Formula	Space group	Case	experimental value	Functional	Remark	Result
PbSSeZn	P3m1	-	-	PBE	doubtful	mean electronic relative permittivity 7.256; long-wavelength refractive index (mean over directions) 2.694
willemite-II Si3N4	I-43d	-	Si3N4 (amorphous): electronic permittivity = 3.8	PBE+D3	-	mean electronic relative permittivity 4.692
SnS2 (tin sulfide)	Fd-3m	+1% uniaxial strain along [110]	unstrained SnS2 (P-3m1): electronic permittivity = 7.6 (in the basal plane, infrared reflectivity), refractive index = 2.16 (along c)	PBEsol	doubtful	mean electronic relative permittivity 7.299; long-wavelength refractive index (mean over directions) 2.702
niningerite (MgS)	-	-	electronic permittivity = 5.11 (rock-salt), refractive index = 2.271 (B1, at 589 nm)	PBE	-	mean electronic relative permittivity 5.375; long-wavelength refractive index (mean over directions) 2.318; birefringence (extraordinary less ordinary index) 0.000
AlNbO4 (aluminum niobium oxide)	Pbcn	+2.4% biaxial strain in the (001) plane, other dimensions held	-	PBEsol	-	mean electronic relative permittivity 5.594; long-wavelength refractive index (mean over directions) 2.365
AlAs2Ga2P	P3m1	-0.75% biaxial strain in the (11-20) plane	-	PBEsol	doubtful	mean electronic relative permittivity 11.27; long-wavelength refractive index (mean over directions) 3.357
GeSiO4	Cmmm	+3% biaxial strain in the (001) plane	-	PBE	-	mean electronic relative permittivity 3.931
rock-salt BrNa	-	-	electronic permittivity = 2.6 (rocksalt, long-wavelength electronic), refractive index = 1.641 (at 589 nm, 298 K)	PBE	-	mean electronic relative permittivity 2.826; long-wavelength refractive index (mean over directions) 1.681; birefringence (extraordinary less ordinary index) 0.000
Al4SSeTe2	P3m1	at 0.5 GPa	-	PBE+D3(BJ)	doubtful	mean electronic relative permittivity 7.876
3C-SiC	F-43m	-	electronic permittivity = 6.38 (3C, infrared transmission), refractive index = 2.647 (β, at 589 nm); SiC (hexagonal (synthetic moissanite), P63mc): size of the birefringence = 0.043 (single crystal, at 589 nm)	PBEsol	-	mean electronic relative permittivity 7.069; long-wavelength refractive index (mean over directions) 2.659; birefringence (extraordinary less ordinary index) 0.000
Rb2Ni3S4 (rubidium nickel sulfide)	Fmmm	-2.25% uniaxial strain along [010], other dimensions held	-	PBEsol	doubtful	mean electronic relative permittivity 7.333; long-wavelength refractive index (mean over directions) 2.708
zinc-blende AgCl	-	+2% uniaxial strain along [110]	unstrained AgCl (face centered cubic, Fm-3m): refractive index = 2.07 (at 600 nm); unstrained AgCl (phase not stated): electronic permittivity = 4 (from n squared)	PBE	doubtful	mean electronic relative permittivity 3.762; long-wavelength refractive index (mean over directions) 1.940
B4N3P	Imm2	-	-	PBE+D3(BJ)	doubtful	mean electronic relative permittivity 6.832; long-wavelength refractive index (mean over directions) 2.614
zinc-blende AlP	F-43m	+2% biaxial strain in the (111) plane	unstrained AlP (F-43m): electronic permittivity = 7.54; unstrained AlP (zincblende, F-43m): refractive index = 3 (at 500 nm)	PBE	-	mean electronic relative permittivity 8.206; long-wavelength refractive index (mean over directions) 2.865; birefringence (extraordinary less ordinary index) -0.035
w-BN	-	-2% uniaxial strain along [11-20]	unstrained BN (cubic): electronic permittivity = 4.5 (polycrystal, 298 K, hot-pressed compact of crystallites, infrared reflectivity oscillator analysis)	PBE+D3(BJ)	-	mean electronic relative permittivity 4.595
O4SiTi	Cmmm	-	-	PBEsol	doubtful	mean electronic relative permittivity 5.739; long-wavelength refractive index (mean over directions) 2.396